Simulation summary

Crystal, Case, Functional, Calculated largest energy gap near the Fermi level [eV], Calculated E_LUMO − E_HOMO [eV], experiment
kesterite-type ZnCu2GeS4, "point defect Ca_{Zn}, 1 in 5", r2SCAN+D3(BJ)-ATM, 1.073, 1.073, "undoped ZnCu2GeS4 (I-4): band gap 2.25 eV (single crystal, spectroscopic ellipsometry at room temperature)"